compound; space group; system; theory; mean atomic volume [Å^3/atom]; expt.
w-BN; P63mc; -0.75% biaxial strain in the (0001) plane; GGA-PBE; 5.9; unstrained BN (F-43m): volume = 5.91 Å³/atom (diffraction)